Computed values

At the PBEsol level, a V(C) (q = 0) center (next to 3 Cr and 3 Ta) in TaCr3Al2C2 (space group P3m1) (supercell of 32 atoms) shows a density of states within about 0.4 eV of the Fermi energy of 0.703 states/eV per atom.

At the PBEsol level, the (1 1 0) surface plane of TaNbMoMn (space group P4mm) (11.0 Å thick) shows a density of states within about 0.2 eV of the Fermi energy of 0.943 states/eV per atom.

According to r2SCAN+SOC, the (1 0 0) surface plane of Y2Sb (space group P4/nmm) (11.0 Å thick) has a density of states within about 0.2 eV of the Fermi energy of 1.049 states/eV per atom.

According to PET-OMAD-S+D3(BJ) (machine-learned potential), In2Ga3As2Sb3 (space group Imm2) has a K0 of 55 GPa.

At the r2SCAN level, a film with its surfaces parallel to the (10-10) planes of Au5Ag (~9 Å thick ({11-20} of the parent hexagonal lattice)) shows an electron work function of 5.0 eV.

At the HISS level, LaPdAgSn2 (space group P4/nmm) shows a calculated VBM–CBM gap of 0.0 eV.

According to HSE06, a Se(S) center in BeCd3S4 (space group P-43m) (site fraction 1/16) has a substitution energy of 0.2 eV.

At the r2SCAN level, Mo2Si5C7 (space group R3m) shows a lattice constant a of 3.099 Å and a unit cell dimension c of 55.67 Å.

At the vdW-DF-C09 level, the (100) surface of Au2Ag (space group Pnma) (5.8 Å film) (remark: doubtful: the k-mesh, or the interpolation on it, may be too coarse) shows an electron work function of 4.7 eV.

According to HSE06, the (1 0 0) surface plane of AgVF6 (space group C2/m) (7.8 Å thick) has a calculated lowest direct bandgap of 2.295 eV.

According to HSE06, a Ge(Ga) center in ordered Ga0.25Al0.75N (space group Cc) (site fraction 1/4) has a calculated widest gap in the density of states around EF of 4.167 eV and a calculated E_LUMO − E_HOMO of 0.000 eV. In experiments on Ga0.25Al0.75N (alloy, wurtzite, P63mc), the band gap is 5.25 eV (film, 300 K, deep-UV photoluminescence).

At the r2SCAN level, the (1 0 0) surface plane of Ag2CuSnSe4 (space group I-42m) (11.4 Å thick) shows an electron work function of 5.1 eV.